First-principles data

Experimentally, LiCl (Fm-3m) at ambient pressure has a band gap of 9.4 eV.
Task: estimate the GW (G₀W₀@LDA) result for B1 LiCl (under 12 GPa pressure).
Answer: calculated smallest valence-to-conduction band gap at the same k-point 9.997 eV

Task: estimate the PET-OMat-S (machine-learned potential) result for MnFePt6 (P4/mmm).
Answer: c44 102.0 GPa, isotropic Poisson ratio (VRH) 0.324, longitudinal sound speed in the polycrystalline material 4.098 km/s, transverse elastic wave velocity in the polycrystal 2.091 km/s and ΘD (elastic) 282.7 K

Task: estimate the LDA result for ZrNbN2 (I4_1/amd) ((001) plane strained biaxially by +1%) (remark: doubtful).
Answer: strain energy 4.852 meV atom⁻¹

Task: estimate the PBE result for Ca2TiReO6 (Fm-3m).
Answer: electronic density of states near the Fermi level (within about 0.2 eV) 0.390 states/eV per atom

Q: What does rVV10+U give for YBiCr2O6 (R3) (remark: doubtful)?
A: The me* is 1.74 mₑ.

Q: What does PBEsol give for In3Ga2AlN6 (P3m1) (+3% uniaxial strain along [11-20])?
A: The unit-cell parameter a is 3.342 Å, the lattice parameter c is 16.31 Å, the ρ_calc is 6.140 g cm⁻³, the mean distance to the closest neighbouring atom is 2.007 Å, the shortest Ga–neighbor distance in the first coordination shell is 1.930 Å and the maximum first-shell bond length around gallium is 2.044 Å.

Task: estimate the PBE result for Ta4Ru2C3N3 (P-62m) ((10-10) plane strained biaxially by +3%).
Answer: strain energy 37.26 meV atom⁻¹ and mean in-plane stress σ∥ (positive = tensile) 17.33 GPa

Task: estimate the GFN1-xTB (tight binding) result for InN (F-43m) ((001) in-plane biaxial strain of -3%, no out-of-plane cell relaxation).
Answer: lowest zone-center optical phonon frequency (negative if imaginary) 454.3 1/cm

Task: estimate the PBE result for Bi3AlN4 (P-43m).
Answer: lowest zone-center optical phonon frequency (negative if imaginary) -120.1 1/cm

Task: estimate the PBEsol result for PbAsO3 (Fm-3m).
Answer: me* 0.24 mₑ

Task: estimate the PBE result for rock-salt HfC (Fm-3m) (+0.5% biaxial strain in the (001) plane) (remark: without LO-TO splitting).
Answer: top zone-centre optical mode 432 1/cm

Task: estimate the RPBE result for CuNi2O4 (Fd-3m) (remark: doubtful).
Answer: electronic density of states near the Fermi level (within about 0.4 eV) 0.519 states/eV per atom and spin polarisation of the electronic states near the Fermi level 66.18 %

Task: estimate the PBEsol result for NbCoNi2Al2 (Amm2).
Answer: ρ_calc 7.130 g cm⁻³, mean distance to the closest neighbouring atom 2.488 Å, unit-cell parameter a 2.718 Å, b 4.320 Å, lattice parameter c 12.82 Å and avg. NN distance at the Nb site (14 neighbors) 2.728 Å

Task: estimate the PBE result for Li6BSi2 (P-62m) (remark: doubtful).
Answer: electronic density of states near the Fermi level (within about 0.2 eV) 0.291 states/eV per atom

Task: estimate the PBE+D3(BJ) result for Ga4TeSeS2 (P3m1).
Answer: bulk modulus B 32 GPa

Task: estimate the rev-vdW-DF2 result for merenskyite (PdTe2).
Answer: electronic density of states near the Fermi level (within about 0.2 eV) 0.480 states/eV per atom and avg. Fermi velocity vF 6.872 10⁵ m/s

Q: What does rVV10 give for InGaS2 (R3m)?
A: The calculated smallest valence-to-conduction band gap at the same k-point is 0.804 eV.

Q: What does PBEsol give for Mo3Ni (Pm-3m)?
A: The c11 is 319.0 GPa, the c12 is 236.0 GPa, the c44 is 147.8 GPa, the isotropic Poisson ratio (VRH) is 0.348, the longitudinal sound speed in the polycrystalline material is 6.110 km/s and the transverse elastic wave velocity in the polycrystal is 2.950 km/s.

Q: What does RPBE give for Pb2ZrTiO6 (P4mm) (remark: doubtful: it includes the strain energy of another functional's geometry)?
A: The formation energy is -2.21 eV per atom.

Measurements on unstrained As2Te3 (C2/m) find a volume of 28.35 Å³/atom (300 K, diffraction).
Task: estimate the PBEsol+D3 result for As2Te3 (C2/m) (+0.8% uniaxial deformation along [100]).
Answer: atomic volume 27.6 Å³/atom

When CoPt (P4/mmm) is measured, the volume is 13.34 Å³/atom (diffraction).
Q: What does PBE give for CoPt (Pm-3m)?
A: The atomic volume is 13.7 Å³/atom.

Task: estimate the PBEsol result for cubic LaCoO3 (under 5 GPa pressure) (remark: doubtful).
Answer: largest local magnetic moment (spin contribution) 1.346 Bohr magnetons

Task: estimate the PET-OMat-S (machine-learned potential) result for InGaPSb (P3m1) ((0001) plane strained biaxially by -2.4%).
Answer: strain energy 12.19 meV atom⁻¹ and mean in-plane stress σ∥ (positive = tensile) -3.035 GPa

Task: estimate the revPBE result for Li2TaNbO6 (R-3) (-1% uniaxial deformation along [11-20]) (remark: doubtful).
Answer: me* 0.62 mₑ